| formula | space group | case | functional | remark | result | experiment |
|---|---|---|---|---|---|---|
| tetragonal LiZn2GaO4 | I-42m | - | PBEsol | - | static dielectric constant 8.2 | - |
| tetragonal Co2B | I4/mcm | (001)-plane biaxial strain: +1.2% | r²SCAN | doubtful | orbital moment of the most magnetic element 0.037 μB; energy relative to the unstrained cell 3.847 meV/atom; mean in-plane stress, positive in tension 5.364 GPa | - |
| monoclinic Ga5NPAs3 | Cm | - | PBEsol | - | lowest optical phonon at the zone centre (negative if imaginary) 65.66 cm⁻¹ | - |
| Cs2NaScCl6 double perovskite | Fm-3m | - | HSE06 | - | volume 29.8 Å³ per atom | - |
| trigonal La2STeH2 | P-3m1 | ε = +3% along [1-100], all other strain components zero | MVS | - | hole mass (harmonic mean over directions) 0.773 m_e | - |
| orthorhombic C3H5N3O8 | Cmc2_1 | P = 2 GPa | MACE-MPA-0+D3(BJ) (machine-learned potential) | doubtful: it relaxed to a cell whose proportions differ from the given one's by over 8%; without LO-TO splitting | highest zone-center phonon frequency 3165 cm⁻¹ | - |
| tetragonal AlBN2 | P-4m2 | (110)-plane biaxial strain: -1.5% | WC | doubtful | hole mass (harmonic mean over directions) 0.891 m_e | - |
| monoclinic Sb3Se2S2 | C2/m | - | SCAN+rVV10 | - | density of states within about 0.2 eV of the Fermi level 0.305 states/eV per atom | - |
| trigonal Ca2Al2Se5 | P-3m1 | - | rev-vdW-DF2 | - | elastic constant C13 17.71 GPa; elastic constant C33 50.56 GPa; elastic constant C44 13.63 GPa; Poisson's ratio (Hill average) 0.280 | - |
| wurtzite GaP | P63mc | +2.25% shear strain between [1-100] and [11-20] | DD-r2SCANH | - | theoretical smallest direct gap 2.132 eV | GaP (P63mc): band gap = 2.19 eV (nanostructure, film, 10 K, photoluminescence excitation) |
| X2-Sc2SiO5 | C2/c | +1.5% biaxial strain in the (001) plane, other dimensions held | PET-MAD-S 1.6+D3(BJ) (machine-learned potential) | - | energy relative to the unstrained cell 5.912 meV/atom; mean in-plane stress, positive in tension 5.279 GPa | - |
| triclinic ICl3 | P-1 | - | HSE06+D3 | - | theoretical smallest direct gap 2.995 eV; hole mass (harmonic mean over directions) 2.256 m_e | - |
| tetragonal SrAuPb2Ge | I4mm | - | BEEF-vdW | - | formation energy -0.28 eV per atom | - |
| V3Nb3Ge2Si | P-62m | - | SevenNet-0 (machine-learned potential) | without LO-TO splitting | highest zone-center phonon frequency 421 cm⁻¹ | - |
| tetragonal GdSc2ZnN | P4/mmm | - | r²SCAN | without LO-TO splitting | highest zone-center phonon frequency 437 cm⁻¹ | - |
| fct CoPt | - | uniaxial [001] strain of +0.5% | PBEsol | - | mean transverse strain -0.151 % | - |